First-principles data

Within DFT-PBEsol, VTaO$_4$ (I$\bar{4}$m2) (alternating spin-up and spin-down (101) planes) is found to have a magnetization M of 0.00 Bohr magnetons per atom. Within DFT (LDA), MoReS4 (P-6m2) is found to have a magnetization M of 0.00 Bohr magnetons per atom. CuFe$_2$S$_4$ (Fd$\bar{3}$m) (pressure: 1.5 GPa) was studied in DFT-r2SCAN (remark: doubtful: two programs disagree under PBEsol), where its magnetization M equals 0.43 Bohr magnetons per atom. CaCuV$_4$O$_{12}$ (P$\bar{1}$) (under biaxial strain of +1.5% in the (001) plane, other dimensions fixed) was studied in DFT-PBE, where its magnetization M equals 0.06 Bohr magnetons per atom. Co3Sb4O6F6 (I-43m) was studied in PBE+U, where its magnetization M equals 0.16 Bohr magnetons per atom. Experimentally, Co2FeAl (Heusler, Fm-3m) has a saturation moment per atom of 1.3 μB. Co2FeAl (Cmmm) (Cmmm order with 67% unlike pairs) was studied in DFT (LDA), where its magnetization M equals 1.24 Bohr magnetons per atom. Experiment gives LaCoAsO (P4/nmm) at ambient pressure a saturation moment per atom of 0.115 μB (ceramic, magnetisation). LaCoAsO (P4/nmm) (pressure: 4 GPa) was studied in DFT-r2SCAN, where its magnetization M equals 0.14 Bohr magnetons per atom. Within PBE+D3(BJ), W$_2$MoReSe$_8$ (P3m1) (under biaxial strain of -2.25% in the (10$\bar{1}$0) plane, other dimensions fixed) is found to have a magnetization M of 0.00 Bohr magnetons per atom.